| Formula | Symmetry | System | Theory | Result | measured |
|---|---|---|---|---|---|
| ReMoSe4 | No. 187 | - | rev-vdW-DF2 | a 3.305 Å; unit-cell parameter c 12.85 Å; calculated density 8.166 g/cm^3; average nearest-neighbor distance ⟨dNN⟩ 2.537 Å | - |
| ZnSiN2 | No. 156 | at 9 GPa | DFT (PBE) | a 3.025 Å; unit-cell parameter c 5.192 Å; calculated density 4.904 g/cm^3; average nearest-neighbor distance ⟨dNN⟩ 1.774 Å; minimum first-shell coordination distance d_min of N 1.649 Å; maximum first-shell bond length around nitrogen 2.058 Å | - |
| NaPdFeF6 | P42nm | - | PBE+U | a 4.990 Å; unit-cell parameter c 9.883 Å | - |
| ZrHfSr3O7 | No. 107 | - | DFT (PBEsol) | a 4.105 Å; unit-cell parameter c 20.82 Å; calculated density 6.101 g/cm^3; average nearest-neighbor distance ⟨dNN⟩ 2.182 Å | - |
| TiSi2O6 | C222 | - | DFT (PBEsol) | a 5.156 Å; unit-cell edge length b 9.434 Å; unit-cell parameter c 5.826 Å; calculated density 2.344 g/cm^3; average nearest-neighbor distance ⟨dNN⟩ 1.643 Å | - |
| tetragonal PbTiO3 | P4mm | - | DFT (PBEsol) | a 3.875 Å; unit-cell parameter c 4.191 Å; calculated density 7.996 g/cm^3; average nearest-neighbor distance ⟨dNN⟩ 1.999 Å; shortest distance between lead and a neighbouring atom 2.509 Å | a = 3.904, c = 4.157 Å (295 K, experimental ambient value quoted from Joseph et al.), density 7.82 g/cm³ (macedonite, tetragonal perovskite) |
| Nb4CN3 | P-3m1 | +1.5% uniaxial strain along [0001] | DFT (PBEsol) | a 3.045 Å; unit-cell parameter c 10.80 Å; calculated density 8.150 g/cm^3; average nearest-neighbor distance ⟨dNN⟩ 2.186 Å; minimum first-shell coordination distance d_min of N 2.193 Å; maximum first-shell bond length around nitrogen 2.296 Å | - |
| Ta9Co2S6 | P-62m | +1.5% biaxial strain in the (0001) plane | DFT (PBE) | a 10.43 Å; unit-cell parameter c 3.304 Å; calculated density 10.34 g/cm^3; average nearest-neighbor distance ⟨dNN⟩ 2.470 Å; minimum first-shell coordination distance d_min of Ta 2.425 Å; maximum first-shell bond length around tantalum 2.559 Å | - |
| In4P3Sb | No. 38 | +2.4% uniaxial strain along [010] | DFT (PBE) | a 4.327 Å; unit-cell edge length b 8.889 Å; unit-cell parameter c 12.12 Å; calculated density 4.801 g/cm^3; average nearest-neighbor distance ⟨dNN⟩ 2.629 Å; minimum first-shell coordination distance d_min of P 2.589 Å | - |
| TiSc5N6 | No. 164 | - | DFT (PBEsol) | a 3.118 Å; unit-cell parameter c 15.33 Å; calculated density 4.586 g/cm^3; average nearest-neighbor distance ⟨dNN⟩ 2.191 Å | - |
| GaTlSeTe | No. 156 | -3.6% biaxial strain in the (0001) plane | PBE+D3(BJ) | a 3.947 Å; unit-cell parameter c 16.98 Å; calculated density 6.968 g/cm^3; average nearest-neighbor distance ⟨dNN⟩ 2.642 Å; (0001) out-of-plane strain 2.389 % | - |
| CuSbCl2I2 | P3m1 | at 1 GPa | PBE+D3(BJ) | a 4.099 Å; unit-cell parameter c 11.08 Å; calculated density 5.252 g/cm^3; average nearest-neighbor distance ⟨dNN⟩ 2.787 Å; minimum first-shell coordination distance d_min of Cu 2.695 Å; volumetric change -3.422 % | - |
| MgCd2HgTe4 | Pm | -0.75% uniaxial strain along [010] | DFT (PBEsol) | a 6.497 Å; unit-cell edge length b 4.563 Å; unit-cell parameter c 9.179 Å; calculated density 5.859 g/cm^3; average nearest-neighbor distance ⟨dNN⟩ 2.798 Å; minimum first-shell coordination distance d_min of Hg 2.817 Å | - |
| InNiLiF6 | No. 163 | - | PBE+U | a 5.216 Å; unit-cell parameter c 9.045 Å | - |
| HfZr2NbO8 | P-4m2 | +0.75% biaxial strain in the (001) plane | DFT (PBE) | a 3.627 Å; unit-cell parameter c 10.39 Å; calculated density 7.067 g/cm^3; average nearest-neighbor distance ⟨dNN⟩ 2.073 Å; minimum first-shell coordination distance d_min of Zr 2.082 Å; maximum first-shell bond length around zirconium 2.083 Å | - |
| HfTaMoC3 | P-3m1 | - | DFT (r2SCAN) | a 3.179 Å; unit-cell parameter c 15.48 Å; calculated density 12.05 g/cm^3; average nearest-neighbor distance ⟨dNN⟩ 2.224 Å; minimum first-shell coordination distance d_min of C 2.177 Å; maximum first-shell bond length around carbon 2.310 Å | - |